Computed values

compound; space group; case; method; cell volume per atom [Å³ per atom]; experiment
Ga2Al2N3P; #8; -; PBEsol; 13; -
AlB2-type CrB2; -; -; MACE-MPA-0 (machine-learned potential); 8; volume = 7.82 Å³/atom (diffraction)
MoVSi; P4/nmm; -; SCAN; 14; -
cubic ZnS; -; -; WC; 20; volume = 19.84 Å³/atom (diffraction)
SrCd2Ag3; P6/mmm; -; r2SCAN; 23; -
cubic ZrC; -; +3% biaxial strain in the (110) plane; MS-PBEl; 14; unstrained ZrC (Fm-3m): volume = 12.98 Å³/atom (298 K, diffraction)
TiTa2W; #123; -; MS1; 17; -
Ga3AlSbP3; Pm; -; PBEsol; 22; -
HfZrTiSe6; P312; -; rVV10; 25; -
Mg2ZnN2; I4/mmm; -; TM; 12; -
Mg3NF3; Pm-3m; -; optPBE-vdW; 11; volume = 10.71 Å³/atom (diffraction)
Zn3AsCl3; Pm; -; PET-OMAD-S (machine-learned potential); 25; -
SrAu4ZnIn; #119; -; PBEsol; 20; -
BiSbTe2Br2; #6; -; r2SCAN+D3(BJ); 34; -
ScPtPdIn; #216; -1.2% biaxial strain in the (111) plane; mBEEF; 17; -
Ag2CdO4; I41/a; -; r2SCAN; 12; -